When the S4 Sn1 Zr1 (110) surface [Imma, no. 74] (10.2 Å thick layer) is calculated with GGA-PBE, the CBM depth below vacuum is 4.94 eV.
When the Co1 Ni1 Si2 (110) surface [Pmm2, no. 25] (4.3 Å thick layer) is calculated with GGA-PBE (remark: doubtful: it includes the strain energy of another functional's geometry), the surface formation energy is 1.40 J/m².
When the (100) surface plane of khatyrkite (Al2Cu) (12.1 Å thick layer) is calculated with EAM (force field), the surface formation energy is 1.31 J/m².
When the Cd3 Mg3 S3 Se1 Te2 (10-10) surface [P31m, no. 157] (19.5 Å thick layer) is calculated with SevenNet-l3i5 (machine-learned potential), the surface formation energy is 0.26 J/m².
When the point defect Al_Ge in BC8 germanium (on 1 of 32 sublattice sites) is calculated with r²SCAN, the D(E) averaged from about 0.4 eV below to about 0.4 eV above EF is 0.135 states/eV per atom.
When Au1 Ni1 [R-3m, no. 166] is calculated with GGA-PBE, the net magnetic moment μ is 0.21 μB per atom.
When Fe substituting for Zn (site 4 of 4) in MgZn2O3 [P3m1] (25% Fe) is calculated with GGA-PBEsol (remark: doubtful: the moment doesn't fit the electron count, so bands are partly filled on this k-mesh), the total spin moment per cell is 4.111 Bohr magnetons and the highest spin moment of any atom is 3.594 Bohr magnetons.
When the (010) surface of Ta2NbTe6 [C2/m] (7.2 Å film) is calculated with r²SCAN, the D(E) averaged from about 0.2 eV below to about 0.2 eV above EF is 0.515 states/eV per atom.
When the CsCl-type iron rhodium (110) surface (10.6 Å thick layer) is calculated with GGA-PBE, the DOS spin polarization near EF is -67.32 % and the highest spin moment of any atom is 3.272 Bohr magnetons.
We ran LAK on Au1 Ga2 [I4/mcm, no. 140] (remark: doubtful: it includes the strain energy of another functional's geometry) and found that its heat of formation is 0.03 eV per atom.
When a neutral Hf vacancy in HfZrO4 [P-4m2] (24-atom cell) is calculated with GGA-PBE, the average outward displacement of the defect's nearest neighbors is 0.112 Å and the maximum change in position of a host atom is 0.204 Å.
We ran GGA-PBE on a sheet of CdNiO2 and found that its work function Φ is 4.58 eV.
In the lab, Ag (Fm-3m) shows a volume of 16.87 Å³/atom (diffraction). We ran LDA on Ag (silver) and found that its average volume per atom is 16.1 Å^3/atom.
When a 2D sheet of Ge2 S1 Se3 Sn2 [Pm, no. 6] (N = 2 layers) is calculated with rev-vdW-DF2 (remark: doubtful), the VBM depth below vacuum is 4.95 eV.
We ran SevenNet-l3i5 (machine-learned potential) on Cr5 S5 Te3 [Cm, no. 8] and found that its VRH shear modulus G is 25.81 GPa, its aggregate Young's modulus Y (VRH) is 66.35 GPa and its max. Γ phonon freq. (computed cell) is 291.4 1/cm.
We ran PET-OMat-S (machine-learned potential) on SrLaGe4 [P6/mmm] and found that its heat of formation is -0.55 eV per atom.
When a 2D sheet of Hf1 Pt2 S6 [P-31m, no. 162] (N = 2 layers) is calculated with HSE06@PBE, the VBM depth below vacuum is 6.74 eV.
When the point defect Pb_In in CuPt-ordered InGaP2 [R3m, no. 160] (on 1 of 7 sublattice sites) is calculated with GGA-PBEsol, the cell parameter a is 4.012 Å, the unit-cell parameter c is 19.87 Å, the ⟨d⟩ from the doped site to its 4 NNs is 2.642 Å and the ΔV/V (per-atom volumes) is 1.670 %.
When the point defect Sb_Te (site 2 of 2) in S1 Se1 Sn2 Te2 [P3m1, no. 156] (on 1 of 8 sublattice sites) is calculated with PBE+D3(BJ), the D(E) averaged from about 0.4 eV below to about 0.4 eV above EF is 0.468 states/eV per atom.
When Ge1 O6 Si2 [C2, no. 5] is calculated with PBE+D3, the calculated maximum gap around the Fermi energy is 4.354 eV and the calculated E_LUMO − E_HOMO is 4.354 eV.
We ran GGA-PBE on O4 Sn3 Zn1 [Pm-3m, no. 221] and found that its D(E) averaged from about 0.4 eV below to about 0.4 eV above EF is 0.215 states/eV per atom.
When Ba1 Ge3 [P6_3/mmc, no. 194] is calculated with GGA-PBEsol, the heat of formation is -0.43 eV per atom.
We ran MACE-MPA-0 (machine-learned potential) on the point defect Bi_Ta in TaSe2 (tantalum diselenide) [P6_3/mmc, no. 194] (on 1 of 8 sublattice sites) (remark: doubtful: it includes the strain energy of another functional's geometry) and found that its substitution energy is 3.21 eV.
When the neutral point defect Al_Mg in spinel magnesium thioaluminate (vs. pure elements, 28 atoms/cell) is calculated with PBE+D3(BJ) (remark: doubtful: it includes the strain energy of another functional's geometry), the formation energy E_f is 1.96 eV.
When the 2H-gallium antimonide (11-20) surface (8.6 Å thick layer) is calculated with GGA-PBE (remark: doubtful: it includes the strain energy of another functional's geometry), the surface formation energy is 0.40 J/m².
We ran Stillinger-Weber (force field) on Zn5S4Se [R3m] and found that its bulk elastic modulus is 83 GPa.
When SiO2 (phase not stated) is measured, the band gap is 9.0 eV (indirect). We ran HSE06@PBE on alpha-cristobalite silica and found that its calculated band gap is 7.41 eV.
Measurements on VO2 (P21/c) find a work function of 4.81 eV. When the rutile vanadium dioxide (001) surface [P4_2/mnm, no. 136] (5.7 Å thick layer) is calculated with r²SCAN, the work function Φ is 5.21 eV.
When NiCu2Au [P2/m] is calculated with PET-OMat-S (machine-learned potential), the average volume per atom is 13.2 Å^3/atom.
We ran GGA-PBE on Al substituting for Ni in CoPtPdNi [Pmmm] (12.5% Al) and found that its D(E) averaged from about 0.4 eV below to about 0.4 eV above EF is 1.337 states/eV per atom, its DOS spin polarization near EF is -65.20 %, its total spin moment per cell is 26.68 Bohr magnetons and its highest spin moment of any atom is 2.025 Bohr magnetons.
We ran r²SCAN on Sn2Pb2P2BrCl [P2/m] and found that its heat of formation is -0.43 eV per atom.
When the Cd1 Hg1 S5 Zn3 (11-20) surface [R3m, no. 160] (3.9 Å thick layer) is calculated with GGA-PBEsol, the surface formation energy is 0.30 J/m².